formula, space group, system, functional, result, expt.
monoclinic ZnCd2Al3Bi3S3, "Cm, monoclinic", -, HSE12, calculated smallest direct gap 0.319 eV, -
tetragonal Pb3SnSeTe3, "P4/mmm, tetragonal", +2% biaxial strain parallel to (001), HSE06, calculated smallest direct gap 0.309 eV, -
rhombohedral Mg3ZnO4, "R-3m, rhombohedral", "ε_[1-100] = +1.6%, uniaxial", PBEsol, calculated smallest direct gap 3.189 eV, -
orthorhombic zinc germanate (Zn2GeO4), "Cmmm, orthorhombic", -, HSE06, calculated smallest direct gap 3.056 eV, Zn2GeO4 (R-3): band gap 4.9 eV (300 K)
orthorhombic Na2HgSiS2Se2, "Fmm2, orthorhombic", -, r2SCAN+SOC, calculated smallest direct gap 1.557 eV, -
hexagonal PbAt2, "P63mc, hexagonal", "ε_[11-20] = +2.4%, uniaxial", r2SCAN+rVV10, calculated smallest direct gap 1.843 eV, -
tetragonal AgCd2AlS4, "I-42m, tetragonal", -, AK13, calculated smallest direct gap 2.924 eV, -
tetragonal CsIF, "I4/mmm, tetragonal", -, LDA, calculated smallest direct gap 1.917 eV, -
Ag2HgSiS4, I-42m, -, optPBE-vdW, calculated smallest direct gap 0.512 eV, -
tetragonal Ga2AlPAs2, "I-4m2, tetragonal", "(001) plane strained biaxially by +1.6%, remaining dimensions unchanged", HSE06, calculated smallest direct gap 1.929 eV, -
orthorhombic MgPbTi2O6, "Pmm2, orthorhombic", -, HSE06, calculated smallest direct gap 4.497 eV, -
NaHf2N3, P-3m1, -, TASK, calculated smallest direct gap 3.580 eV, -
tetragonal RbMgAgTe2, "I-4m2, tetragonal", -, QSGW, calculated smallest direct gap 3.081 eV, -
orthorhombic In3AlPSb3, "Amm2, orthorhombic", lattice fixed to that of In3AlAsSb3, HSE12s, calculated smallest direct gap 0.350 eV, -
GaAl2B2As5, R3m, on the lattice of InAl2B2As5, HLE17, calculated smallest direct gap 0.287 eV, -
monoclinic Zr2SSe3, "Pm, monoclinic", -, mTASK, calculated smallest direct gap 1.522 eV, -
hexagonal Zr2N2Se, "P63/mmc, hexagonal", at 8 GPa, r2SCAN, calculated smallest direct gap 1.901 eV, -
monoclinic YBS3, "C2/m, monoclinic", +0.75% biaxial strain parallel to (001), DD-RSH-CAM, calculated smallest direct gap 2.868 eV, -
monoclinic bismuth niobate (BiNbO4), "P2/c, monoclinic", lattice fixed to that of InNbO4, HSE12s+SOC, calculated smallest direct gap 2.994 eV, "unstrained BiNbO4 (P-1): band gap 3.36 eV (powder, diffuse reflectance)"
cubic Li4Cl3Br, "Pm-3m, cubic", +2.4% biaxial strain parallel to (001), DSH+SOC, calculated smallest direct gap 8.743 eV, -
monoclinic CdZn3W4O16, "P2, monoclinic", -, optB88-vdW, calculated smallest direct gap 2.960 eV, -
Mg2PbGeP4, I-4, -, HSE06, calculated smallest direct gap 1.758 eV; hole mass (harmonic mean over directions) 0.382 m_e, -
orthorhombic Ba2Sb2O7, "Imma, orthorhombic", -, evGW0@r2SCAN, calculated smallest direct gap 3.776 eV, -
hexagonal LiPbN, "P63mc, hexagonal", -, vdW-DF3-opt1, calculated smallest direct gap 1.062 eV, -
orthorhombic SiGe2S6, "Fdd2, orthorhombic", -, HSE06, calculated smallest direct gap 3.516 eV, -
tetragonal KMgBi, "P4/nmm, tetragonal", at 4 GPa, HSE06, calculated smallest direct gap 1.461 eV, "KMgBi (P4/nmm) at ambient pressure: band gap 0.02 eV (single crystal, 5.2 K, scanning tunnelling spectroscopy)"
rhombohedral Cd3HgS2Se2, "R3m, rhombohedral", +3% biaxial strain parallel to (10-10), HSE06, "calculated smallest direct gap 0.910 eV; energy relative to the unstrained cell 11.80 meV/atom; mean in-plane stress, positive in tension 2.299 GPa", -
monoclinic Mg4TaNbN6, "Cm, monoclinic", -, optB86b-vdW, calculated smallest direct gap 2.940 eV, -
orthorhombic indium niobate (InNbO4), "Pnc2, orthorhombic", +2.4% biaxial strain parallel to (001), LDA, calculated smallest direct gap 3.027 eV, -
monoclinic Ag2HgHfSTe3, "Cm, monoclinic", -, r2SCAN+rVV10, calculated smallest direct gap 0.840 eV, -
tetragonal In5P3Sb2, "I-4m2, tetragonal", -, HSE06, calculated smallest direct gap 0.520 eV, -
trigonal TiSn2S3Se3, "P3m1, trigonal", -, HSE06+D3(BJ), calculated smallest direct gap 1.147 eV, -